Computed values

Task: estimate the DFT-HSE06 result for a titanium dopant on a hafnium site in HfPd3 (Pm-3m) (substituted fraction x = 1/8) (remark: doubtful: the run may have ended in a false, metastable or unconverged electronic or spin state).
Answer: near-EF spin polarization 57.75 %, total magnetization of the cell 0.903 μB and largest on-site spin moment 0.884 μB

Task: estimate the DFT-r2SCAN result for a sulfur dopant on a tellurium site (site 2 of 4) in Pb5SnTe6 (P2/m) (substituted fraction x = 1/12) (remark: doubtful: the cells may differ in a second way, such as a distortion that only some of them made, so their differences needn't come from the stated change).
Answer: calculated largest energy gap near the Fermi level 0.810 eV and calculated energy gap between occupied and unoccupied states 0.810 eV

Task: estimate the DFT-HSE06 result for neutral antimony on the titanium site (next to 4 In, 2 Sb and 6 Ti) in In2SbTi5 (I4/mmm) (32-atom supercell, elemental reference states) (remark: doubtful: it includes the strain energy of another functional's geometry).
Answer: defect formation energy 0.94 eV

Task: estimate the DFT-PBEsol result for the Ga2Mg6Mn(10-10) surface (P-62m) (6.9-Å-thick slab) (remark: not the ground state).
Answer: workfunction 3.89 eV

Q: What does SevenNet-l3i5 (machine-learned potential) give for AlSiS3 (P-31m)?
A: The cell volume per atom is 19.6 Å^3/atom.

Task: estimate the DFT-r2SCAN result for a neutral vacant calcium site in AsCaMgPSr (Cmc2_1) (60 atoms/cell).
Answer: avg. 1NN radial relaxation around the defect (+ outward, − inward) -0.056 angstrom and greatest distance moved by any host atom 0.543 angstrom

Q: What does HSE06+D3(BJ) give for Cl3RhTe6 (R-3c)?
A: The calculated largest energy gap near the Fermi level is 1.692 eV and the calculated energy gap between occupied and unoccupied states is 1.692 eV.

Q: What does DFT (LDA) give for the C2NTi3(010) surface (Immm) (10.6-Å-thick slab) (remark: doubtful: it includes the strain energy of another functional's geometry)?
A: The E_surf is 1.89 J m-2.

Task: estimate the DFT-HSE06 result for a mercury dopant on a gallium site (site 2 of 4) in CdGa4P4S (Cm) (substituted fraction x = 1/12) (remark: doubtful: it includes the strain energy of another functional's geometry).
Answer: substitutional energy 2.40 eV

Q: What does DFT-HSE06 give for neutral interstitial nitrogen in ordered In0.4Ga0.4Al0.2N (Cm) (30-atom supercell, elemental reference states) (remark: doubtful: it includes the strain energy of another functional's geometry)?
A: The defect formation energy is 4.00 eV.

Q: What does HSE06+D3(BJ) give for a sheet of W4SnS10 (Cm) (2 layers)?
A: The calculated band gap is 0.20 eV.

Q: What does vdW-DF2 give for neutral fluorine in an interstitial position in ordered Mg0.5Hg0.25Zn0.25S (P3m1) (32 atoms/cell)?
A: The calculated largest energy gap near the Fermi level is 1.503 eV and the calculated energy gap between occupied and unoccupied states is 0.000 eV.

Q: What does DFT-PBEsol give for the (100) surface of Ti2Pd2Ag (P4/mbm) (7.4 Å film)?
A: The E_surf is 2.07 J m-2.

Q: What does r2SCAN+SOC give for a tin dopant on a gallium site in AlGa2In3Sb6 (P-4m2) (substituted fraction x = 1/4) (remark: doubtful: it includes the strain energy of another functional's geometry)?
A: The substitutional energy is 0.89 eV.

Q: What does BEEF-vdW give for Pd8Au (I4/mmm)?
A: The electronic density of states near the Fermi level (within about 0.4 eV) is 1.712 states/eV per atom.

Q: What does DFT-r2SCAN give for La substituting for Sr in Ba5Sr4Ca4 (P-1) (1 in 8)?
A: The substitutional energy is 0.51 eV.

Q: What does DFT-HSE06 give for the Ir3Ni(100) surface (I4/mmm) (5.6-Å-thick slab) (remark: doubtful: it includes the strain energy of another functional's geometry)?
A: The E_surf is 3.06 J m-2.

Task: estimate the DFT-HSE06 result for a (110) film of IrMnTi4 (thickness ~8 Å, Pt replacing the outermost Ir atoms).
Answer: calculated band gap 0.00 eV

Q: What does DFT-r2SCAN give for a neutral Al-on-Ni antisite (site 2 of 5) in Ni14GaAl (P4/mmm) (32-atom cell) (remark: doubtful)?
A: The total magnetization of the cell is 14.67 μB.

Task: estimate the optB88-vdW result for neutral interstitial bismuth in BiLiSr (Pnma) (24-atom supercell, elemental reference states) (remark: doubtful: it includes the strain energy of another functional's geometry).
Answer: defect formation energy 2.42 eV

Q: What does r2SCAN+SOC give for the Ag4Zn5(100) surface (I4/mmm) (8.2-Å-thick slab)?
A: The workfunction is 4.17 eV.

Task: estimate the DFT-PBEsol result for Zn substituting for Ga in PuGa3 (P63/mmc) (1 in 18) (remark: not the ground state).
Answer: electronic density of states near the Fermi level (within about 0.4 eV) 1.822 states/eV per atom, near-EF spin polarization 74.84 %, total magnetization of the cell 32.03 μB and largest on-site spin moment 4.814 μB

Task: estimate the SevenNet-l3i5 (machine-learned potential) result for a chlorine dopant on an oxygen site in PuO2 (plutonia) (Fm-3m) (substituted fraction x = 1/16).
Answer: substitutional energy 3.53 eV

Task: estimate the DFT-HSE06 result for Ge substituting for P (site 2 of 2) in LiTiP2O7 (P21) (1 in 8).
Answer: calculated largest energy gap near the Fermi level 2.541 eV, calculated energy gap between occupied and unoccupied states 0.465 eV, total magnetization of the cell 3 μB and largest on-site spin moment 0.766 μB

Task: estimate the PET-OMat-S (machine-learned potential) result for AlGa2Pd4Sc (R-3m).
Answer: cell volume per atom 15.6 Å^3/atom

Task: estimate the DFT (LDA) result for a sheet of CoI3 (C2/m) (2-layer stack) (remark: doubtful).
Answer: effective mass of electrons 3.74 m0

Task: estimate the LDA (VWN) result for the (11-20) surface of anti-CdCl2-type Cs2O (R-3m) (12.4 Å film).
Answer: calculated direct band gap 0.827 eV
Experimentally, bulk Cs2O (R-3m) has a smallest direct gap of 2.2 eV (powder, 4.2 K, optical absorption).

Q: What does DFT-PBEsol give for a fluorine dopant on an oxygen site (site 4 of 8) in ordered Hf0.5Ti0.5GeO4 (Cm) (substituted fraction x = 1/24)?
A: The total magnetization of the cell is 1 μB and the largest on-site spin moment is 0.375 μB.

Task: estimate the r2SCAN+rVV10 result for a manganese dopant on a cobalt site in CoSi (cobalt monosilicide) (P2_1/c) (substituted fraction x = 1/16) (remark: doubtful: it includes the strain energy of another functional's geometry).
Answer: substitutional energy 0.68 eV

Q: What does PET-OMat-S (machine-learned potential) give for Mg2Zn3SSe4 (Imm2)?
A: The minimum optical phonon frequency ω_min at the Γ point (imaginary modes negative) is 51.17 cm^-1.

Q: What does DFT (LDA) give for In6NSb2PAs2 (Cm)?
A: The electronic density of states near the Fermi level (within about 0.4 eV) is 0.149 states/eV per atom.

Task: estimate the DFT (LDA) result for a phosphorus dopant on a germanium site in ordered Ge0.125Si0.875 (C2/m) (substituted fraction x = 1/6).
Answer: calculated energy gap between occupied and unoccupied states 0.000 eV